Simulation summary

monoclinic hafnia (P2_1/c, #14), (001) face, 5.2 Å film by PBEsol -> E_surf 1.46 J/m^2
orthorhombic MgCdZn2O4 (Amm2, #38) by PBE -> length of lattice vector a 3.349 Å, b 7.975 Å, c-axis length 8.352 Å
rhombohedral ScInGa2O6 (R3, #146) by HSEsol -> calculated energy band gap 4.12 eV
trigonal Au2Ag (P-3m1, #164) by SevenNet-0 (machine-learned potential) -> mean atomic volume 18.1 A^3/atom
monoclinic AlGaP2O8 (C2, #5) by TPSS (remark: doubtful: it includes the strain energy of another functional's geometry) -> formation energy referenced to the C2221 phases of GaPO4 and AlPO4 0.489 meV per atom
CsCl-type ScAg, Ta replacing Sc (Ta(Sc)), 1 in 16 by r2SCAN -> density of states within about 0.4 eV of the Fermi energy 0.885 states/eV per atom
monoclinic Mg2Cd2CaZnO6 (Cm, #8) by PBEsol+D3(BJ) (remark: doubtful: it includes the strain energy of another functional's geometry) -> formation energy per atom -1.98 eV per atom
alpha-PbO2-type titanium dioxide by HSE03 -> calculated energy band gap 3.76 eV [lab value: TiO2 (Pbcn): band gap = 3.18 eV (powder, nanostructure, valence-loss EELS and UV-VIS diffuse reflectance)]
monoclinic Ge5SiN8 (Pm, #6), neutral N vacancy (V(N)) (site 3 of 8), 28-atom cell by LDA -> calculated gap between the highest occupied and lowest unoccupied levels 0.000 eV
trigonal FeNiTe2 (P-3m1, #164), (11-20) face, 3.9 Å film by MACE-MPA-0 (machine-learned potential) -> E_surf 0.18 J/m^2
monoclinic In2SeS (Pm, #6) by PBE+D3(BJ) -> mean atomic volume 27.8 A^3/atom
hexagonal zirconium trichloride (P6_3/mcm, #193), Hf replacing Zr (Hf(Zr)), under +1.6% of biaxial strain in the (0001) plane, 16.7% Hf by rev-vdW-DF2 (remark: doubtful) -> density of states within about 0.4 eV of the Fermi energy 0.677 states/eV per atom
rhombohedral InGaSSe (R3m, #160), 2D form, 4 layers by r²SCAN+D3(BJ) (remark: doubtful) -> ionisation energy 6.42 eV
orthorhombic Ba4AlFeNb2O12 (Amm2, #38) by PBE -> calculated density 6.219 g/cc, ⟨dNN⟩ 2.125 Å, length of lattice vector a 8.206 Å, b 8.079 Å, c-axis length 8.136 Å, Fe–neighbour distance averaged over the 6 closest atoms 2.110 Å
Nb2Se3S, 2D form by SevenNet-0 (machine-learned potential) (remark: doubtful: the cell and its end members may not have kept one structure) -> enthalpy of mixing from the two-dimensional end members NbS2 and NbSe2 of the same structure type -3.617 meV per atom
tetragonal calcium indate (I4_1/amd, #141) by PBEsol+D3(BJ) -> calculated largest gap near EF 2.067 eV, calculated gap between the highest occupied and lowest unoccupied levels 2.067 eV [lab value: CaIn2O4 (orthorhombic, Pnma): band gap = 3.88 eV (powder, diffuse reflectance)]
monoclinic Ga4PAsSb2 (Cm, #8) by PET-OMat-S (machine-learned potential) -> lowest Γ-point phonon frequency excluding acoustic modes (imaginary reported as negative) 46.57 1/cm
tetragonal CoCuAl4 (P4/mmm, #123), neutral Cu vacancy (V(Cu)), 24-atom cell by PBEsol -> mean radial shift ⟨Δr⟩ of the defect's first neighbours (negative if inward) -0.052 Å, largest displacement magnitude among host-lattice atoms 0.086 Å
rhombohedral CdSnPAs (R3m, #160), (11-20) face, 6.4 Å film by PBE -> work function 5.09 eV
monoclinic Mg2CdHg2S2Te3 (Cm, #8) by r2SCAN -> hole conductivity effective mass (directional harmonic mean) 0.474 m_0
trigonal NbSi2C3 (P3m1, #156), Y replacing Nb (Y(Nb)), 11.1% Y by PBE -> density of states within about 0.4 eV of the Fermi energy 0.301 states/eV per atom
molybdenum, (110) face, 11.1 Å film by PBE -> work function 4.50 eV [lab value: work function = 4.95 eV ((110) face)]
cubic magnesium germanide, (111) face, 11.0 Å film by SCAN -> ionisation energy 3.36 eV
HfSnO4 (P2/c), (001) surface, 10.6 Å film by PBE -> ionisation energy 5.94 eV